Calculations on In3Al2P3As2 [R3m, No. 160] with DFT (PBEsol) yield a hole mass (harmonic mean over directions) of 0.168 m_e, a shear modulus (Hill average) of 34.17 GPa, a Young's modulus (Hill average) of 87.91 GPa, an elastic constant C11 of 120.5 GPa and an elastic constant C12 of 45.51 GPa.
With DFT (PBEsol), we obtain for RbKZn2Bi2 [P-3m1, No. 164] an elastic constant C44 of 9.99 GPa, a Poisson's ratio (Hill average) of 0.237, a longitudinal speed of sound in a polycrystal of 2.818 km/s, a transverse speed of sound in a polycrystal of 1.653 km/s and an elastic Debye temperature of 168.4 K.
With DFT (PBEsol), we obtain for titanium dioxide [Pmmn, No. 59] a volume of 12 Å³ per atom. Experimentally, TiO2 (P42/mnm) has a volume of 10.41 Å³/atom (diffraction).
Calculations on TaRhPt2 [P4/mmm, No. 123] with HSE06 hybrid DFT (remark: doubtful: it includes the strain energy of another functional's geometry) yield an energy of formation of -0.8 eV per atom.
With AM05, we obtain for InAuI2 [C2/m] a volume of 40 Å³ per atom.
Calculations on Ag2CdSiSeTe3 [Cm, No. 8] with DFT-LDA (remark: doubtful: the gap is so narrow that the bands may be inverted) yield a mean electron mass of 0.06 electron masses.
Calculations on BaCaMg [P4/nmm, No. 129] with HSE06 hybrid DFT yield an energy of formation of 0.0 eV per atom.
Calculations on P2SSe2 [C2/m] with HSE06+D3(BJ) yield a volume of 20 Å³ per atom.
With r2SCAN meta-GGA, we obtain for B5P2AsBi2 [C2] a shortest distance from Bi to its first shell of neighbours of 2.315 Å and a longest distance from Bi to its first shell of neighbours of 2.349 Å.
With DFT (PBEsol), we obtain for TiNiGe [P-62m] a lowest optical phonon at the zone centre (negative if imaginary) of 84.21 cm⁻¹.
With HSE06 hybrid DFT, we obtain for MnGa4 [Im-3m, No. 229] (+1% biaxial strain parallel to (111)) a net moment of 0.0 μB per atom.
Calculations on In3SbSe2 [I4/mmm, No. 139] (+0.8% uniaxial strain parallel to [110]) with r2SCAN-L yield a density of states within about 0.2 eV of the Fermi level of 0.319 states/eV per atom, an energy relative to the unstrained cell of 0.236 meV/atom and a uniaxial stress, positive in tension of 0.523 GPa.